## InZrS2 (P-3m1)
r2SCAN+rVV10 results
magnetization M: 0.00 μB/atom

## Ba₃Ca₄ (#139)
r²SCAN results
magnetization M: 0.00 μB/atom

## FeB (#63)
r2SCAN+rVV10 results
magnetization M: 0.95 μB/atom
experiment: FeB (Pnma): net moment 0.55 μB/atom (from magnetic isotherms, on a polycrystal)

## Na₃AlP₂ (#72)
HSE06 results
magnetization M: 0.00 μB/atom

## Y₈InSe₄ (#87)
r²SCAN results
magnetization M: 0.00 μB/atom

## Mg₂Zn₃SeS₄ (#119)
HSE06 results
magnetization M: 0.00 μB/atom

## PbCd₂O₄ (#74)
HSE06 results
magnetization M: 0.00 μB/atom

## kyawthuite (BiSbO₄) (#15)
r2SCANh results
magnetization M: 0.00 μB/atom

## alpha-PdSn₂
r2SCAN+rVV10 results
magnetization M: 0.00 μB/atom

## LiSc₄Se₅S (#12)
r²SCAN results
magnetization M: 0.00 μB/atom

## Sc3GeN2 (P63/mmc)
r²SCAN results
magnetization M: 0.00 μB/atom

## Cu₂HgSiSe₂S₂ (#5)
r²SCAN results
magnetization M: 0.00 μB/atom

## La₂Sn₃Bi₃ (#47)
r2SCAN+rVV10 results
magnetization M: 0.00 μB/atom

## Zr3Nb2Si3 (P63/mcm)
r²SCAN results
magnetization M: 0.00 μB/atom

## ScTi2Pb (Cmcm)
r²SCAN results
magnetization M: 0.00 μB/atom

## MoSi2-type FeAl2 (I4/mmm)
r²SCAN results
magnetization M: 0.00 μB/atom

## MgHgSe2 (Pmn21)
r2SCANh results
magnetization M: 0.00 μB/atom

## CsCaInO3 (Cmcm)
r²SCAN results
magnetization M: 0.00 μB/atom

## Pd₈Au₂Al (#12)
r²SCAN results
magnetization M: 0.00 μB/atom

## Sc₄In₂O (#139)
HSE06 results
magnetization M: 0.00 μB/atom

## SrAg₂Sn₂ (#139)
r2SCAN+rVV10 results
magnetization M: 0.00 μB/atom

## CaPt (#63)
r²SCAN results
magnetization M: 0.00 μB/atom

## orthorhombic SiSe₂
r2SCAN+rVV10 results
magnetization M: 0.00 μB/atom

## Hf₃ZrN₂ (#6)
r²SCAN results
magnetization M: 0.00 μB/atom

## Y₅ZrN₆ (#12)
r²SCAN results
magnetization M: 0.00 μB/atom

## InGa₂As₃ (#9)
r2SCAN+rVV10 results
magnetization M: 0.00 μB/atom

## Sm₂Cr₂Fe₁₅ (#166)
r²SCAN results
remark: 4f moments left out
magnetization M: 1.90 μB/atom

## huntite-type LaSc₃(BO₃)₄
r2SCAN+U results
magnetization M: 0.00 μB/atom

## La3YSc4O12 (Pm)
r²SCAN results
magnetization M: 0.00 μB/atom

## YRuGa₃ (#221)
r²SCAN results
magnetization M: 0.00 μB/atom

## palmierite-type Ba3Nb2O8 (R-3m)
r2SCANh results
magnetization M: 0.00 μB/atom

## Ag₂GaBS₄ (#82)
r²SCAN results
magnetization M: 0.00 μB/atom